Simulation summary

C11b Cr$_{2}$Al by r2SCAN -> elastic constant C$_{44}$ 108.2 GPa, Poisson's ratio (Voigt–Reuss–Hill average) 0.259, speed of sound (longitudinal, polycrystalline) 7.757 km/s, polycrystalline shear wave velocity 4.423 km/s, Θ$_{D}$ (elastic) 633.2 K
wurtzite cadmium(II) selenide (No. 186) by r2SCAN -> elastic constant C$_{44}$ 12.83 GPa, Poisson's ratio (Voigt–Reuss–Hill average) 0.370, speed of sound (longitudinal, polycrystalline) 3.614 km/s, polycrystalline shear wave velocity 1.643 km/s, Θ$_{D}$ (elastic) 179.6 K; vs experiment: C44 13.2 GPa (at room temperature, on a single crystal), Poisson's ratio 0.37, longitudinal speed of sound 3.68 km/s (polycrystal, 295 K, ultrasonic pulse-echo), transverse speed of sound 1.622 km/s (polycrystal, 295 K, ultrasonic pulse-echo), Debye temperature 180 K